First-principles data

As measured, unstrained SrFeO3 (cubic perovskite, Pm-3m) has a highest zone-centre phonon of 559 cm⁻¹ (300 K, far-infrared ellipsometry). At the SevenNet-0 (machine-learned potential) level, cubic perovskite SrFeO<sub>3</sub> ((110) biaxial strain, ε = +1.5%) (remark: without LO-TO splitting) shows an ω<sub>max</sub>(Γ) of 467 1/cm.

At the hybrid DFT (HSE06) level, hafnium niobium carbide (HfNbC<sub>2</sub>) (No. 160) (using the TiNbC<sub>2</sub> cell parameters) shows a theoretical bandgap energy of 0.00 eV.

According to hybrid DFT (HSE06), TiCu4Al3 (P4/mmm) has a mean density of states in a window of roughly ±0.2 eV centred on E<sub>F</sub> of 0.260 states/eV per atom, a VRH shear modulus G of 58.70 GPa, a polycrystalline Young's modulus (Hill) of 152.3 GPa, a single-crystal elastic constant C11 of 247.8 GPa, a single-crystal elastic constant C12 of 39.41 GPa and a single-crystal elastic constant C13 of 99.47 GPa.

According to HSE03, Y2PtAl (Amm2) has a theoretical bandgap energy of 0.00 eV.

At the HSE03 level, HfTiMnAu intermetallic (No. 99) shows a theoretical bandgap energy of 0.00 eV.

According to AM05, platinum silver boride (Pt<sub>2</sub>AgB) (No. 160) has a theoretical bandgap energy of 0.00 eV.

According to DFT (LDA), YCuOS (No. 166) has a directional harmonic mean hole mass ⟨1/m<sub>h</sub>*⟩⁻¹ of 0.768 m₀.

At the r²SCAN+D3(BJ) level, Rb<sub>2</sub>NaAgTiSe<sub>4</sub> (No. 21) shows a directional harmonic mean hole mass ⟨1/m<sub>h</sub>*⟩⁻¹ of 0.900 m₀ and an ω<sub>max</sub>(Γ) of the simulation cell of 334.8 1/cm.